Calculated properties

bixbyite In2O3 by r²SCAN+D4 => formation enthalpy -1.9 eV per atom; vs measured: formation enthalpy = -930.9 kJ/mol (298 K)
cadmium thiogallate (CdGa2S4) by r2SCAN => cohesive energy 3.50 eV per atom
As2O5 (space group P212121) by MS2 => a 4.610 Å, b lattice parameter 8.524 Å, lattice parameter c 8.606 Å; vs measured: a = 4.626, b = 8.45, c = 8.646 Å (diffraction, on the paper's own axes)
kagome CsTi3Bi5 by RPBE => volume per atom 35 A^3/atom
CsCl-type TiFe by r2SCAN => volume per atom 13 A^3/atom; vs measured: volume = 13.18 Å³/atom (diffraction)
D022 VNi3 by vdW-DF-cx => a 3.486 Å, lattice parameter c 7.125 Å; vs measured: a = 3.55 Å (TiAl3 type (DO22))
CeCo3B2 (space group P6/mmm) by r²SCAN+rVV10 => a 5.109 Å, lattice parameter c 2.889 Å; vs measured: a = 5.057 Å (298 K)
Re2O7 (space group P212121) by vdW-DF3-opt2 => a 5.436 Å, b lattice parameter 12.453 Å, lattice parameter c 15.219 Å; vs measured: a = 5.448, b = 12.508, c = 15.196 Å (diffraction, on the paper's own axes)
BaV2O5(SeO3) (space group Pnma) by HSEsol => calculated energy band gap 3.3 eV; vs measured: band gap = 2.13 eV (powder, UV-vis diffuse reflectance)
X2 phase Y2SiO5 by r²SCANh => electronic contribution to the dielectric constant 3.19; vs measured: electronic permittivity = 3.12 (middle principal value, infrared generalized ellipsometry)
K2B4O7 (space group P-1) by r²SCAN+D3 => formation enthalpy -2.6 eV per atom; vs measured: K2B4O7 (phase not stated): formation enthalpy = -796.9 kcal/mol (polycrystal, 298 K, solution calorimetry)
β-NaFeO2-type LiGaS2 by r²SCAN+D4 => calculated minimum direct band gap 3.71 eV; vs measured: band gap = 4.15 eV (orthorhombic Pna21, single crystal, optical absorption)
Sb2O5 (space group C2/c) by PBE => a 12.885 Å, b lattice parameter 4.903 Å, lattice parameter c 5.522 Å, angle β between lattice vectors a and c 103.52 degrees; vs measured: a = 12.65, b = 4.78, c = 5.42 Å (powder, X-ray diffraction, on the paper's own axes)
orthorhombic SnSe (space group Pnma) by PBE => calculated minimum direct band gap 0.89 eV; vs measured: smallest direct gap = 1.2 eV (orthorhombic, 300 K)
cubic perovskite SrGeO3 by HSE06+D3 => C33 362 GPa, C44 170 GPa, C66 170 GPa
Cs2AgSbCl6 double perovskite (space group Fm-3m) by LDA => formation enthalpy -1.5 eV per atom
NbCo3 (space group P63mc) by HSEsol => net magnetic moment μ 1.5 μ_B/atom; vs measured: NbCo3 (C15, Fd-3m): saturation moment per atom = 0.128 μB
C16 Zr2Ni (space group I4/mcm) by revTPSS => volume per atom 18 A^3/atom; vs measured: volume = 18.32 Å³/atom (diffraction)
szomolnokite (FeSO4·H2O) (space group C2/c) by RPBE => a 7.107 Å, b lattice parameter 7.964 Å, lattice parameter c 7.941 Å, angle β between lattice vectors a and c 114.38 degrees; vs measured: a = 7.086, b = 7.55 Å (295 K, synchrotron powder X-ray diffraction, on the paper's own axes)
alpha-Li3BO3 by PBEsol => a 3.243 Å, b lattice parameter 9.157 Å, lattice parameter c 8.281 Å, angle β between lattice vectors a and c 100.97 degrees
scheelite SrWO4 by vdW-DF3-opt2 (remark: without LO-TO splitting) => ω_max(Γ) 910 cm⁻¹; vs measured: highest zone-centre phonon = 921 cm⁻¹ (room-temperature Raman scattering)
double perovskite Cs2NaFeCl6 (space group Fm-3m) by PBE+D3 => a 10.345 Å; vs measured: a = 10.333 Å (X-ray powder diffraction)
HgTe (space group F-43m) by HSEsol => C33 58.8 GPa, C44 23.7 GPa, C66 23.7 GPa; vs measured: C44 = 20.4 GPa (single crystal, 290 K)
Heusler Co2TiAl by MS2 => Co spin moment 1.05 μ_B; vs measured: ordered moment = 0.35 μB (for Co)
GdAgGe (space group P-62m) by r²SCANh => Gd spin moment 7.13 μ_B
Ba3Ho2P4S16 (space group Pbcn) by LAK (remark: 4f levels left out) => calculated minimum direct band gap 2.98 eV
inverse Heusler Fe2CoSi (space group F-43m) by MACE-MPA-0 (a learned potential that was trained on PBE), at its own relaxed structure and not DFT's => volume per atom 11 A^3/atom
parawollastonite-type CdSiO3 by rVV10 => volume per atom 13 A^3/atom; vs measured: volume = 12.62 Å³/atom (293 K, diffraction)
BaGa2Ge2O8 (space group P21/c) by PBE => volume per atom 16 A^3/atom; vs measured: volume = 15.61 Å³/atom (diffraction)
Gd3Ga5O12 (space group Ia-3d) by PBE => a 12.509 Å; vs measured: a = 12.376 Å (garnet, flux grown)
cotunnite-type CaH2 (space group Pnma) by vdW-DF-cx => formation enthalpy -0.6 eV per atom; vs measured: formation enthalpy = -189 kJ/mol, or -0.653 eV/atom (298.15 K)
rock-salt AgF (space group Fm-3m) by r²SCANh => highest Γ phonon frequency (with NAC) 304 cm⁻¹, ωLO(Γ) 304 cm⁻¹; vs measured: zone-centre LO phonon = 9.6 THz (NaCl structure)